First-principles data

CuInSe2 (P2/m)
functional: r2SCAN+rVV10
rigidity modulus: 15 GPa
Young modulus: 40 GPa
experiment: CuInSe2 (I-42d): shear modulus 21.81 GPa (polycrystal, 295 K, from pulse-echo speeds of sound); CuInSe2 (chalcopyrite, I-42d): Young's modulus 68.8 GPa (ultrasound)